Simulation summary

Formula	Space group	Case	Functional	Remark	Result	measured
MgGeO<sub>2</sub>	P4mm, No. 99	-	vdW-DF-cx	-	directionally averaged hole effective mass (harmonic mean) 1.109 m_e	-
WMo<sub>3</sub>S<sub>4</sub>Se<sub>4</sub>	P3m1, No. 156	+2% isotropic strain within the (0001) plane	r²SCAN+rVV10	doubtful: the gap is so narrow that the bands may be inverted	directionally averaged hole effective mass (harmonic mean) 0.798 m_e	-
Pb<sub>3</sub>Ti<sub>2</sub>SnO<sub>9</sub>	Cm, No. 8	-	SCAN	-	directionally averaged hole effective mass (harmonic mean) 0.661 m_e	-
Na<sub>3</sub>Li<sub>2</sub>F<sub>5</sub>	R-3m, No. 166	-	PBE	doubtful	directionally averaged hole effective mass (harmonic mean) 3.175 m_e	-
berlinite aluminium orthophosphate	P3<sub>2</sub>21, No. 154	shear strain of +6.75% between the [0001] and [11-20] directions	PBE	-	directionally averaged hole effective mass (harmonic mean) 3.040 m_e; total energy per atom referenced to zero strain 7.730 meV atom⁻¹; shearing stress (τ) 2.573 GPa	-
tetragonal germanium disulphide	I-42d, No. 122	-1.5% isotropic strain within the (110) plane	LDA	-	directionally averaged hole effective mass (harmonic mean) 0.510 m_e; total energy per atom referenced to zero strain 1.840 meV atom⁻¹; mean in-plane normal stress in the tension-positive convention -0.931 GPa	-
SrAl<sub>2</sub>ZrO<sub>6</sub>	R32, No. 155	-	rev-vdW-DF2+U	doubtful	directionally averaged hole effective mass (harmonic mean) 1.984 m_e	-
Mg4ZnO5	I4/m	-	revPBE	doubtful	directionally averaged hole effective mass (harmonic mean) 2.801 m_e	-
InBN2	P3m1	-	LAK	-	directionally averaged hole effective mass (harmonic mean) 0.414 m_e	-
MgZnO<sub>2</sub>	P-3m1, No. 164	-	WC	-	directionally averaged hole effective mass (harmonic mean) 1.233 m_e	-
GaSc<sub>5</sub>N<sub>6</sub>	Amm2, No. 38	-1.5% isotropic strain within the (001) plane	PBEsol	-	directionally averaged hole effective mass (harmonic mean) 0.372 m_e; total energy per atom referenced to zero strain 4.736 meV atom⁻¹; mean in-plane normal stress in the tension-positive convention -3.899 GPa	-
BaPbSn<sub>2</sub>O<sub>6</sub>	P4/mmm, No. 123	+0.8% isotropic strain within the (001) plane	PBE	doubtful	directionally averaged hole effective mass (harmonic mean) 1.323 m_e	-
Zr<sub>4</sub>HfO<sub>10</sub>	R-3m, No. 166	(0001) plane strained biaxially by +2%, remaining dimensions unchanged	PBEsol	-	directionally averaged hole effective mass (harmonic mean) 0.713 m_e; total energy per atom referenced to zero strain 14.26 meV atom⁻¹; mean in-plane normal stress in the tension-positive convention 10.10 GPa	-
BaPSe3	P21/c	on the lattice of BaPS3	PBE	-	directionally averaged hole effective mass (harmonic mean) 0.802 m_e	-
silicon(IV) sulfide	-	isolated sheet	PBEsol	-	directionally averaged hole effective mass (harmonic mean) 0.597 m_e; mean in-plane stiffness (2D Young's modulus) 14.11 N/m	-
PbCdCl4	P2/m	-	rev-vdW-DF2	-	directionally averaged hole effective mass (harmonic mean) 1.387 m_e; Hill-averaged shear modulus G<sub>H</sub> 8.99 GPa; Young's modulus (Voigt–Reuss–Hill average) 23.41 GPa; ν<sub>VRH</sub> 0.301	-
Cs<sub>3</sub>BrI<sub>2</sub>	I4/mmm, No. 139	-	PBE	-	directionally averaged hole effective mass (harmonic mean) 1.182 m_e	-
BaPbTi2O6	Amm2	on the lattice of BaPbSn2O6	PBEsol	-	directionally averaged hole effective mass (harmonic mean) 1.506 m_e	-
WMoS<sub>2</sub>Se<sub>2</sub>	P-6m2, No. 187	uniaxially strained by +1% along [1-100]	GFN1-xTB (tight binding)	doubtful: it relaxed to a cell whose proportions differ from the given one's by over 8%	directionally averaged hole effective mass (harmonic mean) 1.086 m_e; total energy per atom referenced to zero strain 0.872 meV atom⁻¹; uniaxial normal stress (compression negative) 1.526 GPa	-
Li<sub>5</sub>TaO<sub>5</sub>	C2/m, No. 12	-	PBEsol	doubtful	directionally averaged hole effective mass (harmonic mean) 1.829 m_e	-
2H-tungsten(IV) selenide	-	uniaxially strained by -1% along [1-100]	PBE+D3(BJ)	-	directionally averaged hole effective mass (harmonic mean) 0.851 m_e; total energy per atom referenced to zero strain 1.251 meV atom⁻¹; uniaxial normal stress (compression negative) -1.984 GPa	WSe2 (2H (Bernal-stacked) bilayer, P63/mmc): hole mass = 0.38 m_e (few layers, 2 layers, scanning SET compressibility)
titanium orthosilicate	I4<sub>1</sub>md, No. 109	-	PBEsol	-	directionally averaged hole effective mass (harmonic mean) 1.624 m_e	-
Sc5InN6	P2/m	+2.4% biaxial strain in the (001) plane, other dimensions held	PBE	-	directionally averaged hole effective mass (harmonic mean) 0.443 m_e; total energy per atom referenced to zero strain 19.54 meV atom⁻¹; mean in-plane normal stress in the tension-positive convention 10.54 GPa	-
ZrSn<sub>4</sub>S<sub>8</sub>Se<sub>2</sub>	P3m1, No. 156	+0.5% isotropic strain within the (0001) plane	r²SCAN+rVV10	-	directionally averaged hole effective mass (harmonic mean) 0.654 m_e	-